La2LuZr4S10 (space group Cmcm), interstitial He
functional: r2SCAN
binding energy of one added He atom: -1.08 eV
volume that one added He atom takes up: 4.9 Å³
change of the cell's net moment with one He atom added: 0.00 μB

Zr3SnO8 (space group P-43m)
functional: r2SCAN
volume: 11.2 Å³/atom

Ba2Nd2Mg2H (space group I-4)
functional: r²SCAN+rVV10
remark: 4f moments left out; the magnetic order is undecided
largest atomic moment: 0.03 μB
magnetisation: 0.03 T
size of the spin polarisation at Fermi level: 11 %

Nb5Te4 (space group I4/m), no spin
functional: r2SCAN
formation energy: -0.44 eV/atom

Tl6W2TeO18 (space group P2_1)
functional: r²SCAN+rVV10
formation energy: -1.33 eV/atom

CuMoO4 (space group Cmcm)
functional: r2SCAN
volume: 12.8 Å³/atom
experiment: CuMoO4 (P-1): volume = 11.13 Å³/atom (diffraction)

Y6ThIr6 (space group I4mm)
functional: r2SCAN
formation energy: -0.80 eV/atom

Ba3PtO4 (space group P-1)
functional: HSE06
calculated least direct gap: 2.02 eV
calculated band gap with spin-orbit coupling: 1.88 eV

TlRhGeS4 (space group R-3)
functional: r2SCAN
net magnetic moment: 0.00 μB/atom

ScHfOs2 (space group Fm-3m)
functional: PBEsol
formation energy: -0.51 eV/atom

Zr12SnTa2W2O36 (space group C2)
functional: HSE06
calculated band gap: 2.75 eV

MoO3-II
functional: PBEsol
density: 4.32 g/cm³
energy above competing phases: 38 meV/atom
experiment: MoO3 (Pnma): density = 4.7 g/cm³ (given as relative density)

Sr3BSbN2 (space group Pnma), (111) surface
functional: r²SCAN+rVV10
remark: may be polar
surface energy: 0.77 J/m2

LuYO3 (space group R-3)
functional: HSE06 with spin-orbit coupling where it matters, over all directions
mean electron effective mass: 0.46 m_e

TaCoIr2 (space group P4/mmm), neutral Co vacancy
functional: r2SCAN
change of the net moment by a vacancy: 1.83 μB

Sb8Te9 (space group R-3m)
functional: r²SCAN+rVV10
volume: 32.5 Å³/atom
experiment: volume = 31.85 Å³/atom (293 K, diffraction)

CuTaO3 (space group P2_1/c), no spin
functional: r²SCAN+U+rVV10
density: 8.11 g/cm³

LaY2B6 (space group R-3m), (01-12) facet
functional: r2SCAN
work function: 2.82 eV

ZrGa2Al (space group I4/mmm), (101) facet
functional: r2SCAN
surface energy: 1.33 J/m2

Hf3Zr2Nb3N8 (space group Cmme), neutral N vacancy (VN), N-rich
functional: r2SCAN
formation energy: 0.79 eV

CoMn2Ti3(PO4)6 (space group R3), neutral O vacancy (VO), O-rich
functional: r²SCAN+U
formation energy: 4.19 eV

CH3NH3TlGe2Cl6 (space group P1)
functional: r²SCAN+rVV10
formation energy: -0.75 eV/atom

KBaBi(BO3)2 (space group C2/m), (001) facet, against: Si
functional: r²SCAN+rVV10
semilocal ionisation energy: 4.12 eV
semilocal electron affinity: 0.65 eV

Bi2P3N7 (space group P-42_1m)
functional: r2SCAN
net magnetic moment: 0.00 μB/atom

NbVPt4 (space group Pmmm)
functional: r²SCAN+rVV10
bulk modulus: 261 GPa

SrAlSi5O2N7 (space group P1)
functional: r2SCAN
net magnetic moment: 0.00 μB/atom

Tm2O2Te (space group C2/c)
functional: r2SCAN
density: 8.93 g/cm³

Ac3Sb2N (space group Pnma)
functional: r²SCAN+rVV10
volume: 33.8 Å³/atom

TiPt2Cd (space group P4/mmm)
functional: r2SCAN
energy above competing phases: 12 meV/atom
states at Fermi level: 0.43 per eV per atom

(NH4)3NaSn4F12 (space group P1)
functional: derived from HSE06, and from the study of self-trapping (r²SCAN+rVV10, with the carrier's self-interaction removed), with any spin-orbit correction
calculated band gap, with any spin-orbit shift, less the depth of the self-trapped hole's level: 1.68 eV

Na2CaCl4 (space group Pbam), (110) surface
functional: r2SCAN
surface energy: 0.27 J/m2

AuP5O13 (space group P2_1)
functional: HSE06
calculated band gap: 3.05 eV